Simulation summary

Within optB86b-vdW, ordered Bi2Te1.5Se1.5 [Cm] is found to have a V/N of 32 Å^3/atom.

Within r²SCAN, PrIrP (praseodymium iridium phosphide) [I41md] is found to have a V/N of 20 Å^3/atom.

CaCuZn3 intermetallic [Cmcm] was studied in r²SCAN+rVV10, where its V/N equals 18 Å^3/atom.

Ag8Cu8Hg8Ge7VS32 [I-4] was studied in r²SCAN, where its V/N equals 21 Å^3/atom.

MnCoGa intermetallic [I4mm] was studied in r²SCAN, where its V/N equals 13 Å^3/atom.

L12 TiZn3 [Pm-3m] was studied in r²SCAN, where its V/N equals 15 Å^3/atom. In the lab, it shows a volume of 15.20 Å³/atom (diffraction).

RbK3(TeO3)2 [P3] was studied in r²SCAN+rVV10, where its V/N equals 20 Å^3/atom.

Ta5Al3B [P63/mcm] was studied in r²SCAN, where its V/N equals 16 Å^3/atom.

V2Sb [Pmmn] was studied in r²SCAN, where its V/N equals 18 Å^3/atom.

Cs2SiB4O9 [C2] was studied in r²SCAN, where its V/N equals 14 Å^3/atom.

Mn2CrSbO6 [R3] was studied in r²SCAN+U+rVV10, where its V/N equals 11 Å^3/atom. In the lab, Mn2CrSbO6 (P21/c) shows a volume of 10.63 Å³/atom (300 K, diffraction).

Within r²SCAN, LiBaN (lithium barium nitride) [P42/mmc] is found to have a V/N of 21 Å^3/atom.

Cd3Te2Se [Cmc21] was studied in r²SCAN+rVV10, where its V/N equals 32 Å^3/atom.

Mg2O(OH)2 [P-3m1] was studied in r²SCAN+rVV10, where its V/N equals 8 Å^3/atom.

Li3TeSe3Cl [R3m] was studied in r²SCAN+rVV10, where its V/N equals 25 Å^3/atom.

Within r²SCAN+rVV10, ZrNbO4F [P2221] is found to have a V/N of 13 Å^3/atom.

ordered Sn0.5Ge0.5Te [R3m] (spin-restricted) was studied in r²SCAN+rVV10, where its V/N equals 30 Å^3/atom.

Within r²SCANh, Zn2Ta2O7 (zinc tantalum oxide) [C2/m] (spin-restricted) is found to have a V/N of 13 Å^3/atom.

Within r²SCAN+rVV10, rock-salt SrO [Fm-3m] is found to have a V/N of 17 Å^3/atom. In the lab, it shows a volume of 17.01 Å³/atom (diffraction).

Tb2In3Pb3 intermetallic [P4mm] was studied in r²SCAN+rVV10, where its V/N equals 26 Å^3/atom.

Within r²SCAN, Zn8CrTa7O28 (zinc chromium tantalum oxide) [P1] is found to have a V/N of 12 Å^3/atom.

Ru5Ir4 intermetallic [I4/mmm] was studied in r²SCAN, where its V/N equals 14 Å^3/atom.

Within r²SCAN+rVV10, Bi6WO12 [R-3] is found to have a V/N of 15 Å^3/atom.

Mg2Ga2Se3S2 [P-3m1] was studied in r²SCAN, where its V/N equals 23 Å^3/atom.

Ba3In4Bi4 intermetallic [Immm] was studied in r²SCAN+rVV10, where its V/N equals 35 Å^3/atom.

Within r²SCAN, U2CoAl4Ge2 (uranium cobalt aluminum germanide) [I4/mmm] is found to have a V/N of 19 Å^3/atom.

sulvanite-type Cu3TaS4 [P-43m] was studied in r²SCAN+rVV10, where its V/N equals 20 Å^3/atom.

zinc-blende MgSe [F-43m] was studied in r²SCAN, where its V/N equals 26 Å^3/atom.

Within r²SCAN, Cu4HgZnSi2S8 [P-42m] is found to have a V/N of 19 Å^3/atom.

Lu16Cu15MnO48 (lutetium copper manganese oxide) [P1] was studied in r²SCAN+U, where its V/N equals 11 Å^3/atom.

Within r²SCAN, Sc2GeTe [R-3m] is found to have a V/N of 23 Å^3/atom.

K-phase YSiO2N [C2/c] was studied in r²SCAN, where its V/N equals 13 Å^3/atom. As measured, it has a volume of 12.93 Å³/atom (296 K, diffraction).